Computed values

rhombohedral CdSnO3 (#161)
functional: SevenNet-0 (machine-learned potential)
polycrystalline shear modulus in the Voigt-Reuss-Hill approximation: 62.90 GPa
Hill-averaged Young's modulus: 165.3 GPa
energy difference ΔE with respect to the R-3 phase: 27.02 meV/atom
Poisson's ratio (Voigt–Reuss–Hill average): 0.314
v_L (polycrystal): 5.708 km s⁻¹
shear sound speed (polycrystalline): 2.973 km s⁻¹
experiment: CdSnO3 (perovskite structure, Pnma): longitudinal speed of sound = 6.33 km/s (polycrystal), transverse speed of sound = 3.38 km/s (polycrystal)

wurtzite GaN, uniaxially strained by +2.4% along [1-100], zero transverse strain
functional: PET-OMAD-S (machine-learned potential)
remark: without LO-TO splitting
top zone-centre optical mode: 657 cm-1
experiment: unstrained GaN (P63mc): highest zone-centre phonon = 692 cm⁻¹ (300 K, inelastic x-ray scattering)

hexagonal WMoS4 (#187), +3.6% axial strain in the [0001] direction
functional: GFN1-xTB (tight binding)
mean atomic volume: 17.9 Å^3/atom

SrMgCl4 (Cmc21)
functional: DFT (PBE)
ρ: 2.694 g/cm³
avg. NN distance r_NN: 2.590 Å
lattice parameter along the a axis: 4.916 Å
b-axis lattice constant: 18.53 Å
cell length c: 6.864 Å
mean radius of the first coordination shell around the chlorine site: 2.510 Å

CdZnTe2 (P3m1), -1% uniaxial strain along [11-20]
functional: MACE-MPA-0 (machine-learned potential)
total energy per atom referenced to zero strain: 0.439 meV/atom
uniaxial tensile stress (negative in compression): -0.425 GPa

B1 KI
functional: r2SCAN meta-GGA
ρ: 3.091 g/cm³
avg. NN distance r_NN: 3.546 Å
lattice parameter along the a axis: 7.092 Å
average distance from the I site to its 6 nearest neighbors: 3.546 Å
experiment: density = 3.07 g/cm³, a = 7 Å

YScF6 (P-3m1)
functional: DFT (PBE)
remark: doubtful
effective mass of electrons: 6.29 m0

trigonal In6PAs5 (#156)
functional: GFN1-xTB (tight binding)
remark: without LO-TO splitting
top zone-centre optical mode: 335 cm-1